Computed values

At the PBEsol level, NaBiO2 (sodium bismuth oxide) (space group #15) (remark: doubtful) shows a lattice constant a of 7.233 Å, a lattice constant b of 7.114 Å and a mean distance to the nearest neighbour of 2.201 Å. When it is measured, a = 7.392, b = 7.255, c = 5.882 Å (diffraction, on the paper's own axes).
According to r2SCAN, NiP2 (nickel phosphide) (space group #58) has a lattice constant a of 4.361 Å, a lattice constant b of 5.449 Å, a lattice constant c of 3.463 Å, a density of 4.869 g/cm³ and a mean distance to the nearest neighbour of 2.207 Å. When NiP2 (C2/c) is measured, the density is 4.62 g/cm³.
At the r2SCAN level, AlBP2 (space group #156) (at 6 GPa) shows a lattice constant a of 3.442 Å, a lattice constant c of 5.917 Å, a density of 2.728 g/cm³, a mean distance to the nearest neighbour of 2.058 Å, a shortest distance from Al to its first shell of neighbours of 2.232 Å and a longest distance from Al to its first shell of neighbours of 2.334 Å.
According to r2SCAN, Mg2PbS2Se2Sn (space group #8) (-2% axial strain in the [001] direction) has a lattice constant a of 13.99 Å, a lattice constant b of 3.976 Å, a lattice constant c of 6.655 Å, a density of 5.392 g/cm³, a mean distance to the nearest neighbour of 2.661 Å and a shortest distance from Pb to its first shell of neighbours of 2.919 Å.
At the r2SCAN level, HfNb2N (hafnium niobium nitride) (space group #129) (biaxially strained by +3% in the (001) plane) shows a lattice constant a of 3.374 Å, a lattice constant c of 10.93 Å, a density of 10.10 g/cm³, a mean distance to the nearest neighbour of 2.304 Å, a longest distance from N to its first shell of neighbours of 2.388 Å and a strain normal to the (001) plane of -2.799 %.
According to HSE06, CsBi2F7 (cesium bismuth fluoride) (space group #65) (-0.75% axial strain in the [001] direction) has a lattice constant a of 7.315 Å, a lattice constant b of 11.98 Å, a lattice constant c of 4.520 Å, a density of 5.731 g/cm³, a mean distance to the nearest neighbour of 2.392 Å and a shortest distance from F to its first shell of neighbours of 2.269 Å.
At the PBEsol level, the Sc-Zn compound ScZn2 (space group #191) shows a lattice constant a of 4.291 Å, a lattice constant c of 3.136 Å, a density of 5.837 g/cm³ and a mean distance to the nearest neighbour of 2.629 Å.
At the r²SCAN+D3(BJ) level, As4O7 (space group #2) shows a lattice constant a of 6.501 Å, a lattice constant b of 6.815 Å, a lattice constant c of 6.991 Å, a density of 4.806 g/cm³ and a mean distance to the nearest neighbour of 1.797 Å.
According to r2SCAN, Pb4SnTe5 (lead tin telluride) (space group #166) has a lattice constant a of 4.597 Å, a lattice constant c of 56.34 Å, a density of 7.660 g/cm³ and a mean distance to the nearest neighbour of 3.244 Å.
According to r2SCAN, cubic BaMoO3 has a lattice constant a of 4.039 Å, a density of 7.090 g/cm³ and a mean distance to the nearest neighbour of 2.187 Å. When BaMoO3 (Pm-3m) is measured, a = 4.04 Å (perovskite type) and the density is 7.08 g/cm³ (cubic perovskite, theoretical density).
According to r2SCAN, CuAu-ordered Ga0.5Al0.5N (at 3 GPa) has a lattice constant a of 3.126 Å, a lattice constant c of 4.403 Å, a density of 4.814 g/cm³, a mean distance to the nearest neighbour of 1.897 Å, a shortest distance from Al to its first shell of neighbours of 1.882 Å and a longest distance from Al to its first shell of neighbours of 1.882 Å.
At the HSE06 level, open-framework Si (Si24) (space group #63) (biaxially strained by +1% in the (010) plane) shows a lattice constant a of 3.867 Å, a lattice constant b of 10.65 Å, a lattice constant c of 12.81 Å, a density of 2.121 g/cm³, a mean distance to the nearest neighbour of 2.345 Å and a shortest distance from Si to its first shell of neighbours of 2.335 Å. In the lab, Si (Cmcm) shows a = 3.815, b = 10.684, c = 12.628 Å (single crystal, 100 K, single-crystal X-ray diffraction, on the paper's own axes). In the lab, unstrained Si (Si24, Cmcm) shows a density of 2.163 g/cm³.
According to HSE06, ordered ZnS0.8Te0.2 (space group #160) (at 1.5 GPa) has a lattice constant a of 3.908 Å, a lattice constant c of 48.04 Å, a density of 4.568 g/cm³, a mean distance to the nearest neighbour of 2.357 Å, a shortest distance from S to its first shell of neighbours of 2.310 Å and a longest distance from S to its first shell of neighbours of 2.370 Å.
According to r2SCAN, F4O2Rb2Te (space group #87) (-1.6% axial strain in the [001] direction) has a lattice constant a of 5.949 Å, a lattice constant c of 9.646 Å, a density of 3.955 g/cm³, a mean distance to the nearest neighbour of 2.130 Å, a shortest distance from O to its first shell of neighbours of 1.806 Å and a longest distance from O to its first shell of neighbours of 1.806 Å.
According to r2SCAN, Lu2ZnIn (space group P4/mmm) has a lattice constant a of 3.533 Å, a lattice constant c of 7.239 Å, a density of 9.746 g/cm³, a mean distance to the nearest neighbour of 3.045 Å and a mean distance from Lu to its 14 nearest neighbours of 3.290 Å.
At the r2SCAN level, low-pressure BMg3N3 (-1.5% axial strain in the [1-100] direction) shows a lattice constant a of 3.502 Å, a lattice constant c of 16.03 Å, a density of 2.425 g/cm³, a mean distance to the nearest neighbour of 1.737 Å, a shortest distance from N to its first shell of neighbours of 1.339 Å and a longest distance from N to its first shell of neighbours of 2.041 Å. When BMg3N3 (hexagonal, Mg3BN3(I), low-pressure phase, P63/mmc) is measured, the density is 2.39 g/cm³. When unstrained BMg3N3 (P63/mmc) is measured, a = 3.545, c = 16.035 Å (diffraction).
According to r2SCAN, the Zn-Sn-Bi compound ZnSnBi2 (space group #122) has a lattice constant a of 6.505 Å, a lattice constant c of 13.12 Å, a density of 7.203 g/cm³ and a mean distance to the nearest neighbour of 2.777 Å.
According to HSE06, AlAs2In3P2 (space group #156) (-3% axial strain in the [1-100] direction) has a lattice constant a of 4.076 Å, a lattice constant c of 13.77 Å, a density of 4.791 g/cm³, a mean distance to the nearest neighbour of 2.513 Å, a shortest distance from P to its first shell of neighbours of 2.446 Å and a longest distance from P to its first shell of neighbours of 2.570 Å.
At the r2SCAN level, PtPd2 (space group Cmcm) (-3% uniaxial strain along [001]) shows a lattice constant a of 3.993 Å, a lattice constant b of 11.94 Å, a lattice constant c of 3.771 Å, a density of 15.07 g/cm³, a mean distance to the nearest neighbour of 2.732 Å and a shortest distance from Pt to its first shell of neighbours of 2.719 Å.
At the r2SCAN level, the Cu-Au-Ag compound CuAuAg4 (space group #12) shows a lattice constant a of 5.002 Å, a lattice constant b of 8.522 Å, a lattice constant c of 4.973 Å, a density of 11.65 g/cm³, a mean distance to the nearest neighbour of 2.799 Å and a β of the conventional cell of 111.5 °.
At the r2SCAN level, BaFe2C2 (space group I4/mmm) (-1.5% biaxial strain in the (001) plane) shows a lattice constant a of 3.450 Å, a lattice constant c of 11.36 Å, a density of 6.704 g/cm³, a mean distance to the nearest neighbour of 2.153 Å, a shortest distance from Fe to its first shell of neighbours of 1.892 Å and a longest distance from Fe to its first shell of neighbours of 1.892 Å.
According to r2SCAN, BaSiTe3 (space group #2) has a lattice constant a of 5.807 Å, a lattice constant b of 8.057 Å, a lattice constant c of 8.214 Å, a density of 4.851 g/cm³ and a mean distance to the nearest neighbour of 2.708 Å.
According to HSE06, CaFH3K2 (space group #71) (biaxially strained by -0.5% in the (001) plane) has a lattice constant a of 4.385 Å, a lattice constant b of 4.402 Å, a lattice constant c of 14.12 Å, a density of 1.710 g/cm³, a mean distance to the nearest neighbour of 2.361 Å and a shortest distance from H to its first shell of neighbours of 2.193 Å.
According to r2SCAN, Ca2AgIn (space group P4/mmm) has a lattice constant a of 3.632 Å, a lattice constant c of 8.097 Å, a density of 4.707 g/cm³ and a mean distance to the nearest neighbour of 3.236 Å.